DFT results

compound; symmetry; case; method; remark; result; experimental value
MnPtSb; F-43m, no. 216; -; AM05; -; lowest Γ-point phonon frequency excluding acoustic modes (imaginary reported as negative) 169.3 cm⁻¹; -
GaAlPSb; R3m, no. 160; under biaxial strain of +2% in the (0001) plane, other dimensions fixed; MACE-MPA-0 (machine-learned potential); without LO-TO splitting; highest phonon wavenumber at q = 0 (without LO–TO splitting) 338 cm⁻¹; -
ScInN2; R-3m; +2% biaxial strain in the (11-20) plane; PET-OMat-S (machine-learned potential); -; "energy difference ΔE with respect to the unstrained lattice 10.87 meV/atom; mean in-plane stress σ_∥ (positive = tensile) 6.983 GPa"; -
SnSi3Ge4; P3m1; -; PET-MAD-S 1.6 (machine-learned potential); -; ΔE_f 0.1 eV/atom; -
Ta3S4; P63/m; -; PBE; -; mean atomic volume 19 A^3/atom; -
ordered Cd0.5Zn0.5F2; Cmmm, no. 65; uniaxial strain ∥ [100]: -2%; LDA; -; calculated min. direct gap 2.877 eV; -
Fe4Co3Ni; Im-3m, no. 229; uniaxial strain ∥ [111]: +2%; PET-OMat-S (machine-learned potential); -; mean atomic volume 12 A^3/atom; -
TiAl; P-6m2; +1.6% biaxial strain in the (11-20) plane; PBEsol; -; lowest Γ-point phonon frequency excluding acoustic modes (imaginary reported as negative) 160.6 cm⁻¹; -
Al3B5As8; Cm, no. 8; -; PET-MAD-S 1.6 (machine-learned potential); -; elastic Debye temperature θ_D 461.4 K; -
monoclinic potassium hexachlorostannate; -; under biaxial strain of +2.4% in the (010) plane, other dimensions fixed; PBEsol; -; average electron effective mass 0.83 m0; -
Sr2ZrTiO6; Pmm2; -; PBEsol; doubtful; directional harmonic mean hole mass ⟨1/m_h*⟩⁻¹ 1.427 m0; -
GaAlSbAs; R3m, no. 160; -; PBEsol; -; average electron effective mass 0.08 m0; -
AgAl4; P-6m2; -; PBE; -; electronic DOS in a window of about ±0.2 eV centered on the Fermi energy 0.366 states/eV per atom; -
Hf2Ni3Si4; Cmce, no. 64; under biaxial strain of +3% in the (001) plane; PBE; -; "a 5.347 angstrom; unit-cell parameter b 14.09 angstrom; c 6.741 angstrom; density 8.441 g cm⁻³; nearest-neighbor distance averaged over all atoms 2.435 angstrom; min. Si–1NN distance 2.320 angstrom"; -
B2NAs; Cmm2, no. 35; -; r²SCAN+D3(BJ); -; "density 3.274 g cm⁻³; nearest-neighbor distance averaged over all atoms 1.582 angstrom; a 2.902 angstrom; unit-cell parameter b 7.470 angstrom; c 5.173 angstrom; mean As-site bond distance (CN = 3) 1.885 angstrom"; -
Li2PNbS6; R3; -; PBE0@PBE; -; calculated E_gap 2.1 eV; -
ordered In0.25Al0.75As; Amm2, no. 38; under biaxial strain of -0.5% in the (010) plane; PBEsol; -; "maximum distance from Al to its first-shell neighbors 2.495 angstrom; ε_zz (z normal to the (010) plane) 0.339 %"; -
CdHg5S6; Pm, no. 6; under biaxial strain of -2.25% in the (001) plane; PET-OMat-S (machine-learned potential); -; "energy difference ΔE with respect to the unstrained lattice 7.565 meV/atom; mean in-plane stress σ_∥ (positive = tensile) -2.014 GPa"; -
cubic perovskite lithium tantalate; -; -; HSE06@PBE; -; calculated min. direct gap 4.902 eV; LiTaO3 (R3c): smallest direct gap = 4.9 eV (298 K)
Fe3Co6InAl2; Immm, no. 71; -; PBEsol; -; maximum distance from In to its first-shell neighbors 2.873 angstrom; -
defect pyrochlore CsW2O6; -; under biaxial strain of -1% in the (001) plane; PBEsol; -; "energy difference ΔE with respect to the unstrained lattice 2.589 meV/atom; mean in-plane stress σ_∥ (positive = tensile) -2.579 GPa"; -
MgLi; Pm-3m, no. 221; in the MgAg lattice; PBE; -; "nearest-neighbor distance averaged over all atoms 2.886 angstrom; mean Li-site bond distance (CN = 8) 2.886 angstrom"; -
CrB-type vanadium monoboride; Cmcm, no. 63; under biaxial strain of -0.75% in the (001) plane; PBE; -; "a 3.023 angstrom; unit-cell parameter b 7.976 angstrom; c 2.975 angstrom; density 5.719 g cm⁻³; nearest-neighbor distance averaged over all atoms 2.008 angstrom; min. V–1NN distance 2.227 angstrom"; "VB (Cmcm): a = 3.06, b = 8.048, c = 2.972 Å (on the paper's own axes); unstrained VB (Cmcm): density = 5.6 g/cm³ (specific gravity)"
YNbN2Br2; -; 2D form; MACE-MPA-0 (machine-learned potential); -; ΔE_f -1.4 eV/atom; -
germanium nitride; I-43d, no. 220; -; WC; doubtful: it includes the strain energy of another functional's geometry; total-energy difference E − E_P63/m 47.37 meV/atom; -
CoPt3Ni2Cu6; Pmm2, no. 25; under biaxial strain of +2.4% in the (100) plane, other dimensions fixed; PBEsol; -; "electronic DOS in a window of about ±0.4 eV centered on the Fermi energy 0.851 states/eV per atom; spin polarisation of the electronic states near the Fermi level -22.34 %; largest single-site spin moment (m_max) 1.706 Bohr magnetons; mean in-plane stress σ_∥ (positive = tensile) 9.618 GPa"; -
TiZnGa2; P4/mmm, no. 123; uniaxial strain ∥ [001]: +1.5%; PET-OMat-S (machine-learned potential); -; mean atomic volume 16 A^3/atom; -
HfTaC2; Pm, no. 6; -; PET-MAD-S 1.6 (machine-learned potential); -; ΔE_f -1.0 eV/atom; -
Ag2Cu3InSn2; Pm, no. 6; under biaxial strain of +2% in the (100) plane; PBE; -; calculated E_gap 0.0 eV; -
AgLaNCl; R3m, no. 160; under biaxial strain of +3% in the (0001) plane, other dimensions fixed; PBEsol; -; "nearest-neighbor distance averaged over all atoms 2.621 angstrom; min. Cl–1NN distance 3.022 angstrom; maximum distance from Cl to its first-shell neighbors 3.150 angstrom"; -
SnSbCl; P3m1, no. 156; -; PBE; -; mean magnitude of the group velocity on the Fermi surface 2.703 10⁵ m/s; -
spherocobaltite (cobalt carbonate); -; -; PBEsol; -; largest single-site spin moment (m_max) 2.499 Bohr magnetons; -